Crystal & Space group & System & Method & Result & experiment \\
\hline
Heusler TiNi$_{2}$Sn & - & hafnium on the titanium site ($\mathrm{Hf_{Ti}}$), 1 in every 8 substituted & r²SCAN+SOC & density of states within about 0.4 eV of the Fermi energy 0.600 states/eV per atom & - \\
trigonal SiBiTe$_{3}$ & #162 & two-dimensional (2D) nanosheet, 1L nanosheet & HSEsol & calculated VBM–CBM gap 1.9 eV & bulk SiBiTe3 (R-3): band gap = 0.25 eV (infrared absorption edge) \\
MgSiO3 post-perovskite & Cmcm & Ca substituting for Mg, 1 in 12 & HSE06 hybrid DFT & calculated largest E$_{g}$ near the Fermi energy 6.951 eV; calculated HOMO-LUMO energy gap ΔE$_{HL}$ 6.951 eV & undoped MgSiO3 (enstatite, Pbca): band gap = 8.8 eV (300 K, normal-incidence specular reflectance) \\
monoclinic Hg$_{2}$SnGeAs$_{2}$P$_{2}$ & #5 & - & BEEF-vdW & ΔE$_{f}$ 0.1 eV/atom & - \\